At the HSE06 level, CrCuCl3Br [P1, #1] (remark: not the ground state) shows a calculated VBM–CBM gap of 1.91 eV. According to vdW-DF-C09, BiLuO2 [R-3m, #166] has a calculated VBM–CBM gap of 0.00 eV. According to LDA, NaHS [P21/m] has a calculated VBM–CBM gap of 3.17 eV. At the HSE06 level, SnGa3Zn4Sr2 [P-4m2, #115] (pressure: 6 GPa) shows a calculated VBM–CBM gap of 0.00 eV. According to HISS, Sn2Ti2S7Se [P3m1, #156] has a calculated VBM–CBM gap of 0.98 eV. At the HSE06 level, CsSrP [P4/nmm] shows a calculated VBM–CBM gap of 1.88 eV. At the PBEsol level, Pb2SrTe3 [P-3m1, #164] shows a calculated VBM–CBM gap of 1.09 eV. According to HSE06, Ti2ZrHfC2N2 [C2/m, #12] has a calculated VBM–CBM gap of 0.00 eV. At the sX-LDA level, SnPb2SiSb4 [I-4, #82] shows a calculated VBM–CBM gap of 0.00 eV. According to DD-r2SCANH, tetragonal SiS2 [I-42d] (+1.2% shear strain between [110] and [001]) has a calculated VBM–CBM gap of 4.96 eV. According to GFN1-xTB (tight binding), W3MoSe8 [P-6m2] has a calculated VBM–CBM gap of 1.10 eV. According to HSE06, Hg6TeSe5 [P1, #1] (at the lattice parameters of Cd6TeSe5) has a calculated VBM–CBM gap of 0.92 eV. According to PBEsol, NbMoAs3 [C2/m, #12] (-0.8% (100) biaxial strain) has a calculated VBM–CBM gap of 0.00 eV. At the r2SCAN+D3(BJ) level, AuSe2Br6 [P-1, #2] (pressure: 4 GPa) shows a calculated VBM–CBM gap of 0.00 eV. According to rVV10, BiInSe2 [R3m, #160] has a calculated VBM–CBM gap of 0.29 eV. According to HSE06, Heusler Co2MnGe (-3% (001) biaxial strain) has a calculated VBM–CBM gap of 0.00 eV. When unstrained Co2MnGe (L21 Heusler, Fm-3m) is measured, the band gap is 0 eV (metallic, no gap).